Task: estimate the PBE result for MgY (space group Pm-3m) (on the lattice of YZn).
Answer: DOS near E<sub>F</sub> (about ±0.2 eV) 1.062 states/eV per atom, avg. Fermi velocity v<sub>F</sub> 3.107 10⁵ m/s, isotropic shear modulus μ (Hill approximation) 33.36 GPa, isotropic Young's modulus in the Voigt–Reuss–Hill (VRH) scheme 86.95 GPa, c<sub>11</sub> 92.48 GPa and c<sub>12</sub> 64.32 GPa

Task: estimate the rev-vdW-DF2 result for PtSe<sub>4</sub>Sn (space group P2/m) (+0.5% biaxial strain in the (100) plane).
Answer: DOS near E<sub>F</sub> (about ±0.2 eV) 0.103 states/eV per atom, total energy per atom referenced to zero strain 0.431 meV per atom and mean in-plane normal stress in the tension-positive convention 0.577 GPa

Q: What does LDA give for OSi<sub>6</sub> (space group P-31m)?
A: The DOS near E<sub>F</sub> (about ±0.2 eV) is 0.353 states/eV per atom.

Q: What does PBEsol give for Ir<sub>2</sub>PdPtSi<sub>4</sub> (space group Pm) (-2.4% biaxial strain in the (001) plane)?
A: The DOS near E<sub>F</sub> (about ±0.2 eV) is 0.146 states/eV per atom, the total energy per atom referenced to zero strain is 20.17 meV per atom and the mean in-plane normal stress in the tension-positive convention is -9.626 GPa.

Task: estimate the LDA result for H<sub>6</sub>LaNd (space group R-3m).
Answer: DOS near E<sub>F</sub> (about ±0.2 eV) 0.768 states/eV per atom, spin polarization near the Fermi level 97.04 % and maximum atom-resolved spin moment 2.943 Bohr magnetons

Task: estimate the LDA result for In2GaPAs2 (space group Immm) (at 2 GPa).
Answer: DOS near E<sub>F</sub> (about ±0.2 eV) 0.515 states/eV per atom

Q: What does LDA give for HfTi2WN4 (space group P3m1) (at 4.5 GPa)?
A: The DOS near E<sub>F</sub> (about ±0.2 eV) is 0.511 states/eV per atom.

Task: estimate the PBE result for nickel antimonide (NiSb) (space group F-43m).
Answer: DOS near E<sub>F</sub> (about ±0.2 eV) 0.855 states/eV per atom, avg. Fermi velocity v<sub>F</sub> 6.630 10⁵ m/s and ΔE (vs. P63/mmc phase) 450.0 meV per atom

Task: estimate the LDA result for FeMnNi<sub>3</sub>Pd<sub>3</sub> (space group Amm2).
Answer: DOS near E<sub>F</sub> (about ±0.2 eV) 0.743 states/eV per atom, spin polarization near the Fermi level -34.88 % and maximum atom-resolved spin moment 3.412 Bohr magnetons

Task: estimate the PBE result for RhPtCuAl (space group F-43m) (at 9 GPa).
Answer: DOS near E<sub>F</sub> (about ±0.2 eV) 0.721 states/eV per atom and avg. Fermi velocity v<sub>F</sub> 3.837 10⁵ m/s

Task: estimate the LDA result for CoPtNiSi6 (space group #156).
Answer: DOS near E<sub>F</sub> (about ±0.2 eV) 0.193 states/eV per atom

Q: What does PBEsol give for N<sub>4</sub>NbTaZr<sub>2</sub> (space group Pmm2) (+1% biaxial strain in the (001) plane)?
A: The DOS near E<sub>F</sub> (about ±0.2 eV) is 0.324 states/eV per atom, the total energy per atom referenced to zero strain is 4.057 meV per atom and the mean in-plane normal stress in the tension-positive convention is 6.118 GPa.

Q: What does WC give for CuNi (space group P-6m2) (remark: doubtful)?
A: The DOS near E<sub>F</sub> (about ±0.2 eV) is 0.820 states/eV per atom, the spin polarization near the Fermi level is -22.43 % and the maximum atom-resolved spin moment is 0.170 Bohr magnetons.

Q: What does WC give for Al<sub>4</sub>Cu (space group C2/m) (at 10 GPa)?
A: The DOS near E<sub>F</sub> (about ±0.2 eV) is 0.342 states/eV per atom.

Q: What does PBEsol give for Si<sub>2</sub>VZr (space group Pmn2<sub>1</sub>) (+5.4% shear strain between [001] and [010])?
A: The DOS near E<sub>F</sub> (about ±0.2 eV) is 0.664 states/eV per atom, the total energy per atom referenced to zero strain is 13.91 meV per atom and the stress in shear is 5.462 GPa.

Task: estimate the WC result for V3Ga (space group Cmmm).
Answer: DOS near E<sub>F</sub> (about ±0.2 eV) 1.033 states/eV per atom and avg. Fermi velocity v<sub>F</sub> 3.025 10⁵ m/s

Measurements on FePt (P4/mmm) find an ordered moment of 2.8 μB (for Fe, by neutron diffraction, on a bulk sample).
Q: What does r2SCAN give for L10 iron platinum?
A: The DOS near E<sub>F</sub> (about ±0.2 eV) is 0.601 states/eV per atom, the avg. Fermi velocity v<sub>F</sub> is 5.571 10⁵ m/s, the spin polarization near the Fermi level is -53.70 % and the maximum atom-resolved spin moment is 3.222 Bohr magnetons.

Measurements on LaFeO3 (orthorhombic perovskite, Pnma) find an ordered moment of 4.6 μB (for Fe).
Q: What does PBE give for lanthanum ferrite (LaFeO<sub>3</sub>) (space group Pm-3m)?
A: The DOS near E<sub>F</sub> (about ±0.2 eV) is 0.469 states/eV per atom, the spin polarization near the Fermi level is -61.97 % and the maximum atom-resolved spin moment is 2.314 Bohr magnetons.

Task: estimate the PBEsol result for Li6CS (space group P-6m2) (+3% biaxial strain in the (0001) plane).
Answer: DOS near E<sub>F</sub> (about ±0.2 eV) 0.096 states/eV per atom

Task: estimate the PBE result for BaSrGa8 (space group C2/m) (-2% uniaxial strain along [100]).
Answer: DOS near E<sub>F</sub> (about ±0.2 eV) 0.267 states/eV per atom, total energy per atom referenced to zero strain 1.944 meV per atom and stress along the uniaxial loading direction (positive for tension) -1.439 GPa

Q: What does PBEsol give for Fe<sub>3</sub>Pd<sub>4</sub>Pt (space group I4/mmm)?
A: The DOS near E<sub>F</sub> (about ±0.2 eV) is 0.717 states/eV per atom, the spin polarization near the Fermi level is -58.59 % and the maximum atom-resolved spin moment is 3.128 Bohr magnetons.

Q: What does PBEsol give for CdPt<sub>7</sub> (space group Fm-3m) (on the lattice of GaPt7) (remark: doubtful)?
A: The DOS near E<sub>F</sub> (about ±0.2 eV) is 1.039 states/eV per atom.

Q: What does r2SCAN give for Al<sub>3</sub>Co<sub>4</sub>Ti (space group Im-3m) (on the lattice of Co4Al3Fe)?
A: The DOS near E<sub>F</sub> (about ±0.2 eV) is 0.328 states/eV per atom, the spin polarization near the Fermi level is 97.98 % and the maximum atom-resolved spin moment is 0.484 Bohr magnetons.

Q: What does PBEsol give for BrN<sub>2</sub>ScV<sub>2</sub> (space group P-6m2) (+4.5% uniaxial strain along [1-100])?
A: The DOS near E<sub>F</sub> (about ±0.2 eV) is 0.756 states/eV per atom, the total energy per atom referenced to zero strain is 19.03 meV per atom and the stress along the uniaxial loading direction (positive for tension) is 10.34 GPa.